According to PBE0@PBE, a (100)-oriented surface of tetragonal HfO2 (hafnium dioxide) [P4_2/nmc] (5.3 Å thick film) has a CBM depth below vacuum of 1.2 eV. Experimentally, HfO2 (phase not stated) has an electron affinity of 2.7 eV. At the DFT-PBE level, a (10-10)-oriented surface of rhombohedral CoFe [R-3m] (5.7 Å thick film) shows a work function Φ of 3.6 eV. At the RPBE level, tetragonal AgGa2 [P4/mmm] shows a density of states within about 0.4 eV of the Fermi energy of 0.337 states/eV per atom. At the DFT (LDA) level, orthorhombic Sr2AuC [Cmcm] shows a density of states within about 0.2 eV of the Fermi energy of 0.704 states/eV per atom. According to WC, a (100)-oriented surface of orthorhombic PtNiSi2 [Pmn2_1] (10.6 Å thick film) has a density of states within about 0.2 eV of the Fermi energy of 0.359 states/eV per atom. At the DFT-PBE level, hexagonal In2Bi [P-6m2] shows a density of states within about 0.4 eV of the Fermi energy of 0.466 states/eV per atom. According to MACE-MPA-0 (machine-learned potential), monoclinic DyTaO4 (dysprosium orthotantalate) [P2/c] (remark: not the ground state) has a V/N of 13 Å³ per atom. Measurements on it find a volume of 12.36 Å³/atom (diffraction). At the DFT (LDA) level, rhombohedral NaYAsBr [R3m] shows a calculated direct band gap of 2.026 eV.